ordered Ga$_{0.5}$Al$_{0.5}$As (space group P1) | r²SCAN+D3(BJ) | calculated largest E$_{g}$ near the Fermi energy: 1.613 eV | calculated electronic gap between occupied and empty levels: 1.613 eV
YSc3AlN5 (space group R3m), neutral N vacancy (site 3 of 5), 30-atom cell | AM05 | calculated largest E$_{g}$ near the Fermi energy: 0.428 eV | calculated electronic gap between occupied and empty levels: 0.000 eV
Ba$_{2}$O$_{6}$SnTi (space group Fm$\bar{3}$m), neutral native oxygen interstitial ($\mathrm{O_{i}}$), 30-atom host supercell | PBE0 | calculated largest E$_{g}$ near the Fermi energy: 4.898 eV | calculated electronic gap between occupied and empty levels: 4.898 eV
Sn2S3Se (space group P3m1), neutral S-on-Sn antisite (site 2 of 4), 36-atom cell | PBE+D3(BJ) | calculated largest E$_{g}$ near the Fermi energy: 0.762 eV | calculated electronic gap between occupied and empty levels: 0.762 eV
ordered Mg$_{0.25}$Zn$_{0.75}$O (space group P3m1) | DFT (PBE) | calculated largest E$_{g}$ near the Fermi energy: 1.203 eV | calculated electronic gap between occupied and empty levels: 1.203 eV; vs measured: Mg0.25Zn0.75O (alloy, P63mc): band gap 3.83 eV (film, optical absorption)
ordered Hf$_{0.75}$Zr$_{0.25}$O$_{2}$ (space group P$\bar{4}$2m), neutral vacant hafnium site (VHf) (site 2 of 2), 24-atom host supercell | PBE0@PBE | calculated largest E$_{g}$ near the Fermi energy: 2.982 eV | calculated electronic gap between occupied and empty levels: 2.599 eV | total magnetization of the cell: 4 μ_B | maximum site-projected spin moment: 0.435 μ_B
rock-salt YN (space group Fm-3m) | DFT (PBE) | calculated largest E$_{g}$ near the Fermi energy: 0.211 eV | calculated electronic gap between occupied and empty levels: 0.211 eV; vs measured: band gap 1.5 eV
BeBr2 (space group P3121) | HSE06@PBE | calculated largest E$_{g}$ near the Fermi energy: 6.267 eV | calculated electronic gap between occupied and empty levels: 6.267 eV
MgZnSi2N4 (space group P21) | r2SCAN meta-GGA | calculated largest E$_{g}$ near the Fermi energy: 4.013 eV | calculated electronic gap between occupied and empty levels: 4.013 eV
rutile GeO2 (space group P42/mnm), P substituting for O, 6.25% P | r²SCAN0 | calculated largest E$_{g}$ near the Fermi energy: 2.919 eV | calculated electronic gap between occupied and empty levels: 2.919 eV | total magnetization of the cell: 1 μ_B | maximum site-projected spin moment: 0.452 μ_B; vs measured: undoped GeO2 (rutile, P42/mnm): band gap 4.68 eV (10 K, optical absorption)
Hf$_{2}$O$_{8}$TiZr (space group Pm), neutral native hafnium interstitial ($\mathrm{Hf_{i}}$), 24-atom host supercell | HSE06 hybrid DFT | calculated largest E$_{g}$ near the Fermi energy: 3.580 eV | calculated electronic gap between occupied and empty levels: 1.014 eV
Cs$_{2}$O$_{8}$RbTa (space group I$\bar{4}$2m), arsenic incorporated on the oxygen sublattice (AsO) (7-fold site), 1 in every 16 substituted | HSE06+D3(BJ) (remark: doubtful) | calculated largest E$_{g}$ near the Fermi energy: 2.152 eV
Ge3Si (space group P-1) | r2SCAN meta-GGA | calculated largest E$_{g}$ near the Fermi energy: 0.603 eV | calculated electronic gap between occupied and empty levels: 0.603 eV
HfZr3S8 (space group P1), neutral F interstitial, 24-atom cell | DFT (PBE) | calculated largest E$_{g}$ near the Fermi energy: 0.378 eV | calculated electronic gap between occupied and empty levels: 0.157 eV
TiSiC2 (space group P3m1) | HSE06 hybrid DFT | calculated largest E$_{g}$ near the Fermi energy: 1.944 eV | calculated electronic gap between occupied and empty levels: 1.944 eV
yttrium orthoaluminate (YAlO$_{3}$) (space group R$\bar{3}$c), cadmium incorporated on the aluminum sublattice (CdAl), with 25% cadmium | DFT (PBE) | calculated largest E$_{g}$ near the Fermi energy: 4.322 eV | calculated electronic gap between occupied and empty levels: 0.000 eV